Simulation summary

InLuB2O6 (#148)
functional: MS1
E_form: -2.7 eV atom⁻¹

Nb2Ta2CN (#156)
functional: BEEF-vdW
E_form: -0.7 eV atom⁻¹

Co3Si (#221), (111) biaxial strain, ε = +0.75%
functional: hybrid DFT (HSE06)
net magnetic moment μ: 1.3 μB per atom

TiZrHfS6 (#156)
functional: HSE06+D3(BJ)
electron band mass: 0.73 m0

Ru2AlSi2 (P-3m1)
functional: AM05
remark: doubtful: the cell is unstable against strain in DFT
elastic modulus C11: 301.5 GPa
elastic modulus C12: 136.2 GPa
elastic modulus C13: 137.2 GPa
elastic modulus C33: 407.8 GPa
elastic modulus C44: -19.58 GPa

MnP-type PdSi
functional: DFT (r2SCAN)
volume per atom: 15 Å3/atom
experiment: volume = 14.51 Å³/atom (diffraction)

Ir3Ge (#140)
functional: DFT (r2SCAN)
remark: without LO-TO splitting
highest-frequency Γ mode without LO–TO splitting: 292 1/cm

full-Heusler AuBa2Sb
functional: DFT (r2SCAN)
remark: without LO-TO splitting
highest-frequency Γ mode without LO–TO splitting: 97 1/cm

Zn2PtY3 (#123)
functional: DFT (r2SCAN)
density of electronic states g(E) within roughly 0.2 eV on either side of the Fermi level: 0.578 states/eV per atom
Drude plasma energy ħω_p averaged over directions: 4.083 eV
intraband plasma frequency ω_p (E ∥ ab): 4.389 eV
intraband plasma energy for polarisation parallel to the c axis: 3.389 eV
direction-averaged ρλ: 14.63 10⁻¹⁶ Ω m²
ρ_0λ within the basal plane: 12.99 10⁻¹⁶ Ω m²

Ta2NbVN4 (P4mm)
functional: vdW-DF-cx
remark: not the ground state; doubtful: it includes the strain energy of another functional's geometry
E_form: -1.2 eV atom⁻¹

HfAg2In (F-43m)
functional: rMS-RPBEl
theoretical energy gap: 0.0 eV

Al3Ru4W (#139), ε_[100] = -0.75%, uniaxial
functional: r2SCAN+D3(BJ)
volume per atom: 13 Å3/atom

Cu4CdMgO6 (#25)
functional: DFT-LDA
energy relative to the composition-weighted average of MgCu2O3 and CdCu2O3 in their Pmmn forms: 5.857 meV atom⁻¹

VSi (#198)
functional: DFT (r2SCAN)
volume per atom: 13 Å3/atom

Al2In2P3As (#160), (0001) biaxial strain, ε = +1.5%
functional: optB86b-vdW
volume per atom: 24 Å3/atom

ordered Zn0.25Cd0.75Te (#38)
functional: hybrid DFT (HSE06)
theoretical energy gap: 1.6 eV